cobalt(II) bromide, isolated sheet
functional: HSEsol
remark: doubtful: the run may have ended in a false, metastable or unconverged electronic or spin state
theoretical bandgap energy: 3.23 eV

SrFeO2 (space group P4/mmm)
functional: DFT (PBE)
theoretical bandgap energy: 0.00 eV

AlGaSe3 (space group Cc)
functional: r2SCAN0
theoretical bandgap energy: 3.18 eV

MnFeNi2Ge2 (space group P-3m1), 1 + 1 superlattice
functional: r2SCAN meta-GGA
theoretical bandgap energy: 0.00 eV

SnGe3S2TeSe (space group Pm), 1 + 1 superlattice
functional: GW (G₀W₀@PBE)
theoretical bandgap energy: 0.56 eV

ordered InP0.5As0.5 (space group P-4m2)
functional: WC
theoretical bandgap energy: 0.00 eV

CdHgSe2Te2Zn2 (space group Pm), superlattice with 1/1 periodicity
functional: HSE06 hybrid DFT
theoretical bandgap energy: 1.10 eV

Lu2Au2SnGe (space group P3m1), 1 + 1 superlattice
functional: rev-vdW-DF2
theoretical bandgap energy: 0.00 eV

Ba2F2IBr (space group P4mm), 1 + 1 superlattice
functional: PBE0
theoretical bandgap energy: 5.97 eV

GeBi2SeTe3, sheet, two layers, turned 180°, Te over Bi
functional: DFT (PBEsol)
theoretical bandgap energy: 0.00 eV

cobalt dioxide, isolated sheet, bilayer, 0° twist, O atop Co
functional: PBE+D3(BJ)
theoretical bandgap energy: 0.00 eV

BrClF4La4Sb2 (space group Pmm2), superlattice with 1/1 periodicity
functional: revPBE+D3(BJ)
theoretical bandgap energy: 0.22 eV

GST124, isolated sheet
functional: rev-vdW-DF2
theoretical bandgap energy: 0.36 eV

HfLi2Ta (space group Pmm2)
functional: MS2
theoretical bandgap energy: 0.00 eV

HfSe8Sn3 (space group Cm)
functional: optB88-vdW
theoretical bandgap energy: 0.00 eV

Ge2MoSi2W (space group P4mm), superlattice with 2/2 periodicity
functional: r2SCAN+rVV10
theoretical bandgap energy: 0.00 eV

Ge2SSe3Sn2 (space group Pm), superlattice with 4/4 periodicity
functional: HSE06 hybrid DFT
remark: doubtful: the k-points may have missed a band edge, or a crossing of bands
theoretical bandgap energy: 1.05 eV

wurtzite GaN (space group P63mc)
functional: DFT (PBEsol)
theoretical bandgap energy: 1.72 eV
experiment: band gap = 3.4 eV (wurtzite, at Γ)

SnS2, sheet
functional: DFT-LDA
theoretical bandgap energy: 1.39 eV

GaAlN2 (space group Pmn21)
functional: PBE+D3(BJ)
theoretical bandgap energy: 2.75 eV

1T-HfS2 (space group P-3m1)
functional: GW (G₀W₀@PBE)
theoretical bandgap energy: 1.64 eV
experiment: band gap = 1.96 eV (indirect)

Ga4P2AsSb (space group I-4)
functional: HSE06@PBE
theoretical bandgap energy: 1.44 eV

AsCd2I2Mn2P (space group P3m1), superlattice with 2/2 periodicity
functional: DFT-LDA
theoretical bandgap energy: 0.00 eV

GaInSSe, isolated sheet, two stacked monolayers, same orientation, selenium over hollow sites
functional: PBE+rVV10L
theoretical bandgap energy: 1.22 eV

AsGePZn (space group I212121), superlattice with 1/1 periodicity
functional: HSE06 hybrid DFT
theoretical bandgap energy: 1.66 eV

zinc-blende aluminum arsenide
functional: GW (G₀W₀@PBE)
theoretical bandgap energy: 2.09 eV
experiment: band gap = 2.16 eV (approximate)

cubic BaSnO3 (space group Pm-3m)
functional: DFT (PBEsol)
theoretical bandgap energy: 0.69 eV
experiment: band gap = 3.15 eV (powder, diffuse reflectance)

indium monosulfide, isolated sheet, bilayer, 0° twist, S atop In
functional: r2SCAN+D3(BJ)
theoretical bandgap energy: 1.77 eV

A-type gadolinium oxide
functional: B3LYP+D3(BJ)-ATM
remark: doubtful: the k-points may have missed a band edge, or a crossing of bands
theoretical bandgap energy: 5.91 eV
experiment: Gd2O3 (cubic, Ia-3): band gap = 5.4 eV

Cu2MgSi (space group P63/mmc)
functional: DFT (PBEsol)
theoretical bandgap energy: 0.00 eV

Al2MnNi (space group P4/mmm)
functional: PBE+D2
theoretical bandgap energy: 0.00 eV

BrIn2P (space group Pmn21)
functional: DFT (PBEsol)
theoretical bandgap energy: 0.83 eV